Calculated properties

With r2SCAN, we obtain for Ce1 Co2 P2 (I4/mmm) (remark: doubtful; without LO-TO splitting) a highest phonon wavenumber at q = 0 (without LO–TO splitting) of 362 1/cm.

With LDA, we obtain for hafnium diselenide (R-3m) a computed lowest direct bandgap of 1.292 eV. In the lab, HfSe2 (1T, P-3m1) shows a smallest direct gap of 2.02 eV (reflectivity).

With SevenNet-0 (machine-learned potential), we obtain for Al1 Ba1 Sr2 (P4mm) a B0 of 17 GPa.

With MACE-MPA-0 (machine-learned potential), we obtain for WV4C5 (P-6m2) a Voigt–Reuss–Hill shear modulus of 145.1 GPa, a VRH Young's modulus of 382.4 GPa, a c11 of 551.6 GPa, a c12 of 221.3 GPa, a c13 of 220.0 GPa and a c33 of 758.6 GPa.

Calculations on Te2 Ti3 (I4/mmm) (lattice fixed to that of Hf3Te2) with optPBE-vdW yield a min. optical phonon freq. at Γ (imag. as negative) of 48.19 1/cm.

With PBEsol, we obtain for chalcopyrite copper indium diselenide (I-42d) (uniaxially strained by -1.6% along [110]) a min. optical phonon freq. at Γ (imag. as negative) of 55.99 1/cm, a directionally averaged lattice thermal conductivity κL at 300 K of 7.557 W/(m K), a κ_lat ⊥ c at 300 K of 7.468 W/(m K), a c-axis κ_lat at 300 K of 7.737 W/(m K) and an average lattice thermal conductivity of the isotopically pure crystal at 300 K of 7.623 W/(m K). Experimentally, unstrained CuInSe2 (I-42d) has a thermal conductivity of 0.086 W/(cm K) (273 K). Experimentally, unstrained CuInSe2 (chalcopyrite, I-42d) has a thermal conductivity of 0.086 W/(cm K), or 8.6 W/(m K).

Calculations on Br2 F2 Pd1 Rb2 (Pmm2) with PBEsol yield a min. optical phonon freq. at Γ (imag. as negative) of 50.55 1/cm, a mean clamped-ion dielectric constant of 2.934 and a static refractive index n(0) averaged over directions of 1.713.

With r2SCAN, we obtain for Bi1 Cs1 Te2 (R-3m) a mass per unit volume of 5.971 g/cc, a ⟨dNN⟩ of 3.345 Å, a length of lattice vector a of 4.626 Å, a lattice parameter c of 26.89 Å and a mean Cs-site bond distance (CN = 6) of 3.834 Å.

With HSE06, we obtain for Al2 Ba1 O9 Sr2 Zr1 (P-3m1) a density of states within about 0.4 eV of the Fermi energy of 0.454 states/eV per atom, a largest normal-mode wavenumber at the simulation cell's Brillouin-zone center of 783.8 1/cm and a ΔE_mix vs. P-3m1 Sr3ZrAl2O9 and P-3m1 Ba3ZrAl2O9 of 8.179 meV atom⁻¹.

With r2SCAN, we obtain for bismuth oxysulfide (P-3m1) (under biaxial strain of +1% in the (0001) plane) (remark: without LO-TO splitting) a highest phonon wavenumber at q = 0 (without LO–TO splitting) of 391 1/cm.

Calculations on As1 Ga1 Na1 (C2/m) (under biaxial strain of -3% in the (001) plane) with HSE06 yield a computed band gap of 1.00 eV.

Calculations on O6 Sr5 Zn1 (C2/m) with rigid-ion Morse (force field) (remark: without LO-TO splitting) yield a highest phonon wavenumber at q = 0 (without LO–TO splitting) of 504 1/cm.

Calculations on TaNbCo4Al6 (I4/mmm) (-0.5% biaxial strain in the (100) plane) with r2SCAN+SOC yield an atomic volume of 12.9 Å^3/atom.

With PBEsol, we obtain for ordered InZr0.5Ti0.5 (P4mm) a density of states within about 0.2 eV of the Fermi energy of 0.854 states/eV per atom, a mean Fermi velocity ⟨vF⟩ of 3.132 10⁵ m/s, a polarization-averaged intraband plasma energy of 3.997 eV, a free-carrier plasma energy in the ab plane of 4.223 eV, a Drude plasma frequency for light polarized along c of 3.501 eV and a direction-averaged ρλ of 13.05 10⁻¹⁶ Ω m².

With PBEsol, we obtain for At2 Hg1 (P4_2/nmc) a computed band gap of 0.37 eV.

With r2SCAN, we obtain for calcium telluride (P6_3/mmc) an atomic volume of 40.0 Å^3/atom. Experimentally, CaTe (Fm-3m) has a volume of 31.93 Å³/atom (diffraction).

With OFR2, we obtain for Ta1 W3 (P4/mmm) a formation energy per atom of -0.09 eV per atom.

Calculations on As3 Ga1 In6 Sb4 (Cm) (at 1 GPa) with HSE06 yield a computed band gap of 0.20 eV.

With SCAN, we obtain for θ-MnN (I4/mmm) a total magnetic moment per atom of 0.00 μ_B/atom.

With r2SCAN+D3(BJ), we obtain for S1 Se3 (P1) a largest normal-mode wavenumber at the simulation cell's Brillouin-zone center of 411.7 1/cm and a mixing enthalpy (reference states: S and Se, both in space group C2221) of 15.89 meV atom⁻¹.

Calculations on Nb1 Si2 Ti1 (Pmn2_1) with PBEsol yield a Debye temperature (elastic) of 591.9 K.

With PBEsol, we obtain for barium (Im-3m) (under biaxial strain of +3% in the (001) plane) an electron-phonon resistivity at 300 K of 33.2 μΩ·cm. Experimentally, unstrained Ba (Im-3m) has a resistivity of 36 μΩ cm (293 K, electrical conductivity).

Calculations on SrZrPbO5 (P-1) with PBEsol yield a Voigt–Reuss–Hill shear modulus of 36.07 GPa, a VRH Young's modulus of 93.00 GPa, a Poisson's ratio νH in the Hill approximation of 0.289, a polycrystalline longitudinal elastic wave velocity vl of 4.369 km s⁻¹ and a polycrystalline transverse sound velocity of 2.379 km s⁻¹.

With DD-r2SCANH, we obtain for TiHfO4 (I41/a) (on the lattice of TiGeO4) a computed lowest direct bandgap of 6.031 eV.